{"compound": "tetragonal cobalt chromium oxide (CoCr2O6)", "space_group": "P42/mnm", "method": "r²SCAN", "cell volume per atom [Å³/atom]": 9.1}
{"compound": "NaAlSiTeSe3", "space_group": "P1", "method": "HSE06", "computed direct band gap [eV]": 2.55, "computed band gap including spin-orbit coupling [eV]": 2.54}
{"compound": "orthorhombic cesium lanthanum zinc telluride (CsLaZnTe3)", "space_group": "Cmcm", "method": "r²SCAN", "high-frequency dielectric constant ε∞ (r2SCAN)": 5.63}
{"compound": "Cu2ZrO4", "space_group": "I41/a", "method": "r²SCAN+U", "ρ_calc [g/cm^3]": 6.57, "energy above the convex hull of competing phases [meV per atom]": 34}
{"compound": "hexagonal O9 Rh2 Te3", "space_group": "P63/m", "method": "HSE06", "computed energy band gap [eV]": 3.34}
{"compound": "trigonal Cu1 K1 Li1 O4 P1", "space_group": "P32", "method": "r²SCAN", "self-trapping energy EST of a hole [eV]": 1.42, "self-trapped hole level depth [eV]": 2.68}
{"compound": "TbEr3Br6", "space_group": "P2/m", "method": "r²SCAN+rVV10", "G [GPa]": 10, "elastic modulus [GPa]": 26}
{"compound": "hexagonal tantalum molybdenum nitride (Ta7MoN8)", "space_group": "P-6m2", "system": "H_i center", "method": "r²SCAN", "binding energy of an extra hydrogen atom to the host lattice [eV]": -1.47, "lattice volume expansion due to a single hydrogen interstitial [Å3]": 2.9, "net cell magnetic moment change ΔM for one added H atom [μB]": 0.00}
{"compound": "KNaAgSbS4", "space_group": "I-4", "method": "r²SCAN+rVV10", "G [GPa]": 12, "elastic modulus [GPa]": 31}
{"compound": "NiAs-type PtSb", "method": "r²SCAN-L", "formation energy per atom [eV per atom]": -0.36, "experimental value": "formation enthalpy = -105 kJ/mol, or -0.545 eV/atom (298.15 K, direct synthesis calorimetry)"}
{"compound": "orthorhombic iridium germanide (IrGe)", "space_group": "Pnma", "system": "(0 1 1) facet", "method": "r²SCAN", "remark": "on (011), nearest to Ge and Ir", "r2SCAN H2O(g) dissociative chemisorption barrier [eV]": 0.10, "dissociation barrier of adsorbed H2O (r2SCAN) [eV]": 0.50, "r²SCAN transition state energy for dissociative chemisorption of H2O [eV]": 0.1, "E_ads(dissociated H2O, adjacent fragments, r2SCAN) [eV]": -0.90}
{"compound": "Ba21OSe6S8F12", "space_group": "P-31m", "system": "(2-1-14) surface", "method": "RPBE", "DFT (RPBE) adsorption energy for H* [eV]": 0.33}